{"compound": "K2Mn7Fe4O20(OH)2", "space_group": "P1", "system": "pH: 13", "method": "a Pourbaix diagram (r2SCAN+U, with tabulated energies of ions and oxides)", "Gibbs free energy relative to the stable Pourbaix phases at 1 V and pH 13 [eV atom⁻¹]": 0.04, "atomic fraction lost to dissolution or gas evolution at pH 13 and 1 V (excluding O and H) [%]": 6, "PBR based on oxygen-containing solid products (pH 13, 1 V)": 0.9}
{"compound": "LaIrSi", "space_group": "P2_13", "method": "revTPSS", "atomic volume [Å3/atom]": 22, "measured": "volume 21.47 Å³/atom (diffraction)"}
{"compound": "Cu2AgIn3", "space_group": "Cm", "method": "r2SCAN meta-GGA", "atomic volume [Å3/atom]": 19}
{"compound": "ilmenite-type silver antimonate", "method": "AFQMC on cohesion (with the RPA's size correction)", "auxiliary-field QMC cohesive energy E_coh [eV atom⁻¹]": 3.90, "relative correlation contribution to the cohesive energy [%]": 56}